When K4Nb6O17 [Pna21] is calculated with PBE0, the formation energy is -2.7 eV per atom. We ran HSE06 on Pb4(BO3)2(SO4) [P2_1/c] and found that its formation energy is -1.7 eV per atom. In the lab, K2O (Fm-3m) shows a formation enthalpy of -363 kJ/mol (cubic). When antifluorite potassium oxide is calculated with r2SCAN, the formation energy is -1.2 eV per atom. We ran LDA on Ba3Ho2P4S16 [Pbcn] and found that its formation energy is -1.2 eV per atom. We ran rVV10 on potassium hexaboride [Pm-3m] and found that its formation energy is -0.1 eV per atom. When silver orthoperiodate [R-3c] is calculated with HSE06+D3, the formation energy is -0.1 eV per atom. In the lab, BaY2CuO5 (Pnma) shows a formation enthalpy of -2656 kJ/mol (orthorhombic Pnma, 298 K, dissolution calorimetry). When Y211 [Pnma] is calculated with HSEsol, the formation energy is -2.9 eV per atom. As measured, ZrAl3 (I4/mmm) has a formation enthalpy of -206 kJ/mol (at 298 K, by solution calorimetry). When tetragonal zirconium trialuminide is calculated with PBE, the formation energy is -0.5 eV per atom.